Calculated properties

formula  space group  observed  method  remark  result
ScZnInO$_4$  No. 160  -  MACE-MPA-0+D3(BJ) (machine-learned potential)  -  Hill shear modulus 49.05 GPa; Young's modulus (Voigt–Reuss–Hill average) 131.7 GPa; C$_{11}$ 225.1 GPa; C$_{12}$ 138.8 GPa; C$_{13}$ 83.69 GPa; C$_{33}$ 201.8 GPa
galena (PbS)  -  highest zone-centre phonon = 65 cm⁻¹ (at 300 K)  DFT-PBEsol  without LO-TO splitting  top zone-centre optical mode 68 1/cm